Calculated properties

crystal, space group, case, method, remark, result, lab value
YZn3PAs2, P-6m2, +2.25% biaxial strain in the (11-20) plane, HSE06@PBE, -, calculated E_gap 1.18 eV, -
InScN2 (indium scandium nitride), P-4m2, -, DFT (PBEsol), -, unit cell dimension a 3.495 angstrom; c-axis lattice parameter 4.833 angstrom; ρ_calc 5.282 g/cm³; nearest-neighbor distance averaged over all atoms 2.107 angstrom, -
YNi2Ge2 (yttrium nickel germanide), I4/mmm, -, r2SCAN meta-GGA, -, E_form -0.72 eV/atom, -
Zr2Sn3O10 (zirconium tin oxide), Cmmm, -, DFT (PBEsol), -, directional harmonic mean hole mass ⟨1/mh*⟩⁻¹ 1.867 mₑ, -
LaMnZn2, P4/mmm, -1% uniaxial strain along [100], CHGNet 0.3.0 (machine-learned potential), -, E(ε) − E(0) 0.178 meV per atom; σ_uniaxial (tensile > 0) -0.280 GPa, -
B3InN2P2, Pmm2, -, PBE+D3(BJ), -, E_form 0.24 eV/atom, -
trigonal selenium, -, -, LDA (VWN), doubtful: it includes the strain energy of another functional's geometry, energy per atom referenced to the P3121 structure 0.03 meV per atom, -
MoS2Te2Ti, P-6m2, -, rev-vdW-DF2, -, unit cell dimension a 3.308 angstrom; c-axis lattice parameter 13.60 angstrom; ρ_calc 5.966 g/cm³; nearest-neighbor distance averaged over all atoms 2.610 angstrom; minimum first-shell coordination distance d_min of Te 2.776 angstrom; longest Te bond length in the first coordination shell 2.776 angstrom, -
molybdenum phosphide (MoP), P-6m2, +3.6% [11-20] uniaxial strain, PET-OMat-S (machine-learned potential), -, volume 14.8 Å3/atom, unstrained MoP (P-6m2): volume 14.35 Å³/atom (diffraction)
CdHgZn2Te4, I-4, +1.5% uniaxial strain along [110], HSE06@PBE, -, calculated lowest direct bandgap 1.280 eV, -
AgBrClNa, P3m1, -, DFT (PBEsol), doubtful, directional harmonic mean hole mass ⟨1/mh*⟩⁻¹ 1.005 mₑ, -
MoSi2-type CuHf2, I4/mmm, +0.8% biaxial strain parallel to (001), SevenNet-l3i5 (machine-learned potential), -, volume 18.8 Å3/atom, unstrained CuHf2 (I4/mmm): volume 18.64 Å³/atom (diffraction)
rock-salt tantalum carbide, -, -, rSCAN, -, volume 11.1 Å3/atom, volume 11.04 Å³/atom (diffraction)
TlAlF4, P4/mmm, -1.5% uniaxial strain along [001], DFT (PBEsol), -, unit cell dimension a 3.655 angstrom; c-axis lattice parameter 6.225 angstrom; ρ_calc 6.137 g/cm³; nearest-neighbor distance averaged over all atoms 1.982 angstrom; minimum first-shell coordination distance d_min of Al 1.776 angstrom; longest Al bond length in the first coordination shell 1.828 angstrom, "unstrained TlAlF4 (KAlF4 type, P4/mmm): a = 3.61, c = 6.37 Å; unstrained TlAlF4 (tetragonal, P4/mmm): density 6.09 g/cm³"
Al-Mn-Ag compound Al2MnAg, P4/mmm, -, r2SCAN meta-GGA, -, density of states within about 0.2 eV of the Fermi energy 0.363 states/eV per atom; average band velocity magnitude at EF 5.858 10⁵ m/s; spin polarization P close to the Fermi level -0.55 %; maximum spin magnetic moment on a single atom 2.899 μB, -
tantalum pentoxide (Ta2O5), Pmmn, +0.75% biaxial strain parallel to (010), CHGNet 0.3.0 (machine-learned potential), -, E(ε) − E(0) 1.444 meV per atom; average in-plane stress (tensile positive) 2.028 GPa, -
Nb-W-Co compound NbWCo6, P-6m2, -, DFT (PBE), -, E_form -0.13 eV/atom, -
ScInAl2O6 (scandium indium aluminum oxide), R3, +1% biaxial strain parallel to (10-10), DFT (PBEsol), -, volume 10.1 Å3/atom, -
InAlSb2 (indium aluminum antimonide), R3m, -, DFT (PBEsol), -, E_form -0.08 eV/atom, -
CdS2Se2Zn3, P3m1, -, PET-OMAD-S (machine-learned potential), -, volume 22.1 Å3/atom, -
CeNO4, I41/amd, -, SevenNet-l3i5 (machine-learned potential), -, lowest zone-center optical phonon frequency (negative if imaginary) 91.56 cm^-1, -
Zr2CSn MAX phase, P63/mmc, -0.75% biaxial strain in the (0001) plane, DFT (PBE), -, density of states within about 0.2 eV of the Fermi energy 0.407 states/eV per atom, -
F4Ge3P4Zn3, Imm2, 1.5 GPa, PET-OMAD-S (machine-learned potential), -, volume 16.6 Å3/atom, -
Hg-1223 (Ba2Ca2Cu3HgO8), -, -, CHGNet 0.3.0 (machine-learned potential), -, volume 15.2 Å3/atom, -
HfTiVN3 (hafnium titanium vanadium nitride), P3m1, -0.8% biaxial strain parallel to (10-10), DFT (PBEsol), -, density of states within about 0.2 eV of the Fermi energy 0.475 states/eV per atom; E(ε) − E(0) 2.343 meV per atom; average in-plane stress (tensile positive) -4.644 GPa, -
Al3As4Ga5P4, Cm, -, DFT (PBEsol), -, volume 21.5 Å3/atom, -
cubic perovskite lanthanum scandate, Pm-3m, -, MACE-MPA-0 (machine-learned potential), -, energy per atom referenced to the P3m1 structure 2.49 meV per atom, -
antifluorite sodium oxide, -, +0.8% biaxial strain parallel to (110), PET-OMat-S (machine-learned potential), -, E(ε) − E(0) 0.544 meV per atom; average in-plane stress (tensile positive) 0.722 GPa, -
Ti-Cr-Cu compound Ti5Cr2Cu21, P-3m1, -, DFT (PBE), -, "calculated E_CBM − E_VBM over the mesh k-points only (may exceed the true Eg, taken as 0 if below 0.1 eV) 0.00 eV", -
GeN2OSi, Cc, -, HSE06 hybrid DFT, -, calculated E_gap 5.34 eV, -
Ag-Cu-Sn compound Ag3Cu3Sn2, Pmm2, -, PET-OMAD-S (machine-learned potential), -, lowest zone-center optical phonon frequency (negative if imaginary) 52.82 cm^-1, -
AsBi4ITe4, C2/m, +2% biaxial strain parallel to (100), PBE+D3(BJ), -, volume 33.4 Å3/atom, -